DFT results

formula & space group & case & experiment & theory & remark & result \\
\hline
indium telluride InTe & - & nanosheet & - & DFT-r2SCAN & - & ionization energy 5.69 eV \\
In2SeS & Pmn21 & - & - & DFT (LDA) & doubtful: it includes the strain energy of another functional's geometry & formation energy -0.54 eV/atom \\
niobium vanadium selenide Nb$_{4}$VSe$_{8}$ & P6$_{3}$/mmc & under 2 GPa pressure & - & DFT-HSE06 & - & theoretical band gap 0.00 eV \\
V3TaNb2C6 & P-6 & +3.6% shear strain between [11-20] and [1-100] & - & DFT-PBE & - & density of states within about 0.4 eV of the Fermi level 0.531 states/eV per atom; energy relative to the unstrained cell 2.975 meV/atom; shear stress 2.350 GPa \\
NbWCr2N2 & P4mm & - & - & RPBE & doubtful: the average over energy may be far from the value at the Fermi level itself, and can even change the other way & density of states within about 0.2 eV of the Fermi level 0.397 states/eV per atom \\
21R-SiC & - & - & SiC (3C, F-43m): smallest direct gap 6.0 eV (298 K) & DFT-PBE & - & theoretical smallest direct gap 2.944 eV \\
NiCuAl2 & R3m & - & - & PET-OMat-S (machine-learned potential) & - & lowest optical phonon at the zone centre (negative if imaginary) 91.36 cm⁻¹ \\
Fe$_{9}$Pt$_{2}$Pd intermetallic & P4/mmm & ε$_{biax}$ = +4.5% in the (100) plane & - & DFT-PBE & - & lattice constant c 11.87 Å; density 10.58 g/cm³; mean distance to the nearest neighbour 2.581 Å; shortest distance from Fe to its first shell of neighbours 2.581 Å; longest distance from Fe to its first shell of neighbours 2.774 Å; strain normal to the (100) plane -8.000 % \\
barium titanium tin oxide Ba$_{3}$TiSn$_{2}$O$_{9}$ & P$\bar{3}$m1 & - & - & SevenNet-l3i5 (machine-learned potential) & - & formation energy -2.49 eV/atom \\
cadmium telluride CdTe & - & - & volume 34.01 Å³/atom (diffraction) & DFT-PBEsol & - & volume 34.2 Å³/atom \\
ZrGeO$_{4}$ & Pmmm & - & - & MACE-MPA-0 (machine-learned potential) & - & formation energy -2.52 eV/atom \\
calcium manganese oxide Ca$_{5}$Mn$_{4}$O$_{12}$ & P$\bar{6}$2m & - & - & PBE+U & - & lattice constant a 9.493 Å; lattice constant c 3.100 Å \\
trigonal Mg$_{3}$Sb$_{2}$ & - & ε$_{biax}$ = +1% in the (11$\bar{2}$0) plane & - & PET-OMat-S (machine-learned potential) & without LO-TO splitting & highest zone-center phonon frequency 235 cm-1 \\
silver copper sulfide AgCuS & Cmcm & under biaxial strain of -3.6% in the (010) plane, other dimensions fixed & - & DFT-PBE & - & mean in-plane stress, positive in tension -4.336 GPa \\
ZrSiC$_{2}$ & P3m1 & - & - & DFT-r2SCAN & doubtful: it includes the strain energy of another functional's geometry & formation energy -0.17 eV/atom \\
YLuSi$_{2}$O$_{7}$ & C2/m & - & - & DFT-PBE & - & theoretical band gap 4.85 eV \\